DFT results

Calculations on BaLaNaS<sub>3</sub> [Cmcm] with PBE0 yield a calculated bandgap energy of 3.67 eV. With LC-ωPBE, we obtain for K<sub>2</sub>SrCdCl<sub>6</sub> [Fm-3m] a calculated bandgap energy of 10.97 eV. Calculations on AlIn3N4 [P-43m] with hybrid DFT (HSE06) yield a calculated bandgap energy of 1.54 eV. Calculations on Tl2ZrCl4IBr [Cm] (+3% biaxial strain in the (001) plane) with DD-r2SCANH yield a calculated bandgap energy of 4.50 eV. Calculations on Zn<sub>3</sub>Ga<sub>2</sub>Se<sub>6</sub> [R3] (+1% axial strain in the [0001] direction) with DD-r2SCANH yield a calculated bandgap energy of 2.60 eV. Calculations on InAl2NAs2 [P3m1] (-1% biaxial strain in the (0001) plane) with PBEsol+D3 yield a calculated bandgap energy of 0.00 eV. With hybrid DFT (HSE06), we obtain for SrZrO<sub>3</sub> (strontium zirconium oxide) [R-3] a calculated bandgap energy of 6.38 eV. As measured, unstrained NbS2 (2H, P63/mmc) has a band gap of 0 eV (a metal, no gap). With r2SCAN+D3(BJ), we obtain for 3R-niobium disulphide (under biaxial strain of -1% in the (0001) plane) a calculated bandgap energy of 0.00 eV. Calculations on Pd<sub>3</sub>O<sub>8</sub> [R-3] (lattice fixed to that of Ni<sub>3</sub>O<sub>8</sub>) with hybrid DFT (HSE06) yield a calculated bandgap energy of 0.00 eV. With HSE06+D3(BJ), we obtain for TiReS<sub>3</sub>Se [P3m1] a calculated bandgap energy of 0.00 eV. Calculations on Hf<sub>4</sub>AlC<sub>2</sub>As [P-6m2] with rSCAN yield a calculated bandgap energy of 0.00 eV. Calculations on Y<sub>2</sub>SSe<sub>2</sub> [R-3m] (lattice fixed to that of Bi<sub>2</sub>SSe<sub>2</sub>) with r2SCAN+D3(BJ) yield a calculated bandgap energy of 2.11 eV. With DFT (r2SCAN), we obtain for Sn<sub>2</sub>GePb<sub>5</sub> [Cmm2] (under biaxial strain of +1% in the (001) plane) a calculated bandgap energy of 0.00 eV. Calculations on TeS [P1] (-3% biaxial strain in the (001) plane) with optPBE-vdW yield a calculated bandgap energy of 0.75 eV. Calculations on NbCo [Pmma] with HISS yield a calculated bandgap energy of 0.00 eV. Calculations on Ga<sub>7</sub>As<sub>3</sub>Sb<sub>4</sub> [R3m] with MGGAC yield a calculated bandgap energy of 0.42 eV. Calculations on RbLiHgTe [F-43m] with DFT (r2SCAN) yield a calculated bandgap energy of 1.86 eV. With EV93, we obtain for LuSc2AlN4 [R3m] a calculated bandgap energy of 0.35 eV. With optB86b-vdW, we obtain for MgV<sub>2</sub>O<sub>6</sub> (magnesium metavanadate) [C2/m] (remark: doubtful: this method may have relaxed the cell to another structure than the given one) a calculated bandgap energy of 2.58 eV. With hybrid DFT (HSE06), we obtain for SrRuPb<sub>2</sub>O<sub>6</sub> [R-3] a calculated bandgap energy of 0.00 eV. With PBEsol+SOC, we obtain for WMnO4 [Cmmm] a calculated bandgap energy of 0.00 eV. When unstrained TaSe2 (R3m) is measured, the band gap is 0 eV (a metal, no gap). Calculations on 3R-tantalum(IV) selenide [R3m] (under +3% shear between [1-100] and [11-20]) with HSEsol yield a calculated bandgap energy of 0.00 eV. With hybrid DFT (HSE06), we obtain for Cu<sub>7</sub>Ge [Fm-3m] a calculated bandgap energy of 0.00 eV. Calculations on CuIn<sub>4</sub>Sb [C2/m] (lattice fixed to that of AgIn<sub>4</sub>Sb) with HISS+SOC yield a calculated bandgap energy of 0.00 eV. Calculations on Rh<sub>2</sub>Ge [P-62m] with hybrid DFT (HSE06) yield a calculated bandgap energy of 0.00 eV. Experiment gives GaSe (P-6m2) a band gap of 1.94 eV (band-edge photoluminescence peak). With optB88-vdW, we obtain for GaSe [Cm] a calculated bandgap energy of 0.59 eV. Calculations on CaRuO<sub>4</sub> [I4<sub>1</sub>/a] (under biaxial strain of -1% in the (001) plane) with r2SCAN0 yield a calculated bandgap energy of 3.24 eV. Calculations on AlBP<sub>2</sub> [P3m1] (-2% axial strain in the [11-20] direction) with hybrid DFT (HSE06) yield a calculated bandgap energy of 0.92 eV. Calculations on Be<sub>4</sub>SO<sub>3</sub> [Amm2] (under biaxial strain of -2% in the (001) plane) with optB86b-vdW yield a calculated bandgap energy of 2.87 eV. With SCAN, we obtain for HfCoNiSi<sub>3</sub> [R3m] a calculated bandgap energy of 0.00 eV. Calculations on Sn<sub>2</sub>SSe [Pmn2<sub>1</sub>] with DFT (LDA) yield a calculated bandgap energy of 0.59 eV. Calculations on ZrCo<sub>5</sub> [F-43m] with DFT (r2SCAN) yield a calculated bandgap energy of 0.00 eV.